Calculated properties

AgVO2(NO3) (space group P21/m) / HSE06+D3 / calculated electronic band gap 3.16 eV
GeVO4 (space group P-1) / r2SCAN+U / compression modulus 249 GPa
Mo5Si2 (space group I4_1/amd, #141) / r2SCAN / atomic volume 14.4 Å³/atom
MgCr(CO3)2 (space group C2, #5) / r2SCAN+U+rVV10 / atomic volume 9.6 Å³/atom
Y2MgS4 (space group Cmmm, #65) / r2SCAN+rVV10 / D_calc 3.39 g cm⁻³ / cohesive energy 5.38 eV/atom [observed: Y2MgS4 (α, Yb3S4 type, Pnma): density = 3.64 g/cm³ (low-temperature modification, X-ray)]
Ni4Pd4H (space group C2/m, #12) / r2SCAN / D_calc 10.29 g cm⁻³ / cohesive energy 4.12 eV/atom / density of states at the Fermi level 0.738 per eV per atom
Cs2KMg3P3 (space group P4/nmm, #129) / diffusion Monte Carlo on cohesion (with LDA's fixed nodes) / atomisation energy per atom calculated with diffusion QMC 2.76 eV/atom
Ti2NiB3 (space group Cmcm, #63), (010) face, treated as non-magnetic / r2SCAN / E_vac − EF 4.81 eV
NiGe4 (space group P3_121, #152) / r2SCAN / ΔEf 0.11 eV/atom
CoSb2S2O4F12 (space group P-1, #2) / r2SCAN+U+rVV10 / atomic volume 14.6 Å³/atom [observed: volume = 15.64 Å³/atom (diffraction)]
La2FeTe4 (space group Fd-3m) / r2SCAN+rVV10 / calculated electronic band gap 0.00 eV
Hf2Mn4InGa2C3 (space group Cmcm, #63), double counting: fixed, bands: r2scan, kelvin: 600 / r2SCAN+DMFT at 600 K with a fixed double counting, paramagnetic / paramagnetic DMFT band gap 0.0 eV / maximum persistent local magnetic moment along one axis in the paramagnetic state (DMFT) 0.80 Bohr magnetons / largest instantaneous local magnetic moment along one axis from DMFT 2.14 Bohr magnetons
Au2AgGa (space group Pmc2_1, #26) / PBEsol / magnetic moment per atom 0.00 μB per atom
RbAu (space group P6_3/mmc, #194), (11-24) face / r2SCAN / E_surf 0.18 J/m^2
Zn10W3O16 (space group P3, #143), treated as non-magnetic / r2SCAN / ΔEf -1.63 eV/atom
Lu2NiO5 (space group C2/m, #12) / r2SCAN+U / D_calc 8.91 g cm⁻³ / decomposition energy ΔEd (compound minus competing phases) 336 meV/atom
CoMo2S4 (space group C2/m, #12) / r2SCAN / magnetic moment per atom 0.00 μB per atom
CrTa17N9 (space group Cm, #8) / r2SCAN / atomic volume 13.2 Å³/atom
ZrRuO4 (space group P2/m, #10) / r2SCAN / D_calc 6.10 g cm⁻³ / decomposition energy ΔEd (compound minus competing phases) 54 meV/atom / cohesive energy 6.30 eV/atom / density of states at the Fermi level 0.20 per eV per atom
Mn2GeO4 (space group I-42d, #122) / HSE06 / calculated minimum direct band gap 3.37 eV / calculated electronic band gap Eg with SOC included 3.26 eV / D_calc 4.43 g cm⁻³ / decomposition energy ΔEd (compound minus competing phases) -22 meV/atom [observed: Mn2GeO4 (δ, Sr2PbO4 type, Pbam): density = 5.69 g/cm³ (powder, X-ray density)]
Sc2WTe5 (space group P-1, #2) / r2SCAN+rVV10 / ΔEf -0.91 eV/atom
Li2Se (space group Pnma, #62) / HSE06 / calculated minimum direct band gap 4.09 eV / calculated electronic band gap Eg with SOC included 4.00 eV
SrFeSi (space group P-6m2) / r2SCAN / magnetic moment per atom 0.00 μB per atom
WBeB (space group Pnma, #62) / r2SCAN / magnetic moment per atom 0.00 μB per atom
Ta3Ru4Ge (space group Im-3m, #229) / PBEsol / atomic volume 15.0 Å³/atom
TiMoMn2 (space group Fm-3m), j: 1.1, double counting: fixed, bands: r2scan, kelvin: 600 / r2SCAN+DMFT at 600 K with J = 1.1 eV and a fixed double counting / magnetic-ion contribution to the states at the poorer edge of the DMFT gap (0 if there is no gap or a wide band sets it) 0.00 %
WMoN4 (space group F-43m, #216) / r2SCAN / magnetic moment per atom 0.00 μB per atom
Bi2ZnZrO6 (space group Pba2, #32) / r2SCAN+rVV10 / D_calc 8.24 g cm⁻³ / decomposition energy ΔEd (compound minus competing phases) 55 meV/atom / cohesive energy 5.08 eV/atom
TiRu2O6 (space group P2_1/c, #14) / r2SCAN / atomic volume 10.4 Å³/atom
Cu6Sn (space group R-3m, #166) / r2SCAN / D_calc 8.89 g cm⁻³ / decomposition energy ΔEd (compound minus competing phases) 118 meV/atom / cohesive energy 3.69 eV/atom / density of states at the Fermi level 0.20 per eV per atom
CaNiN (space group P4_2/mmc, #131) / PBEsol / atomic volume 14.3 Å³/atom [observed: volume = 14.98 Å³/atom (diffraction)]
LuRhO3 (space group Pnma), no spin / r2SCAN / ΔEf -2.41 eV/atom [observed: LuRhO3 (Pnma): formation enthalpy = -1180 kJ/mol, or -2.45 eV per atom (at 298 K, by a solid-electrolyte electrochemical cell)]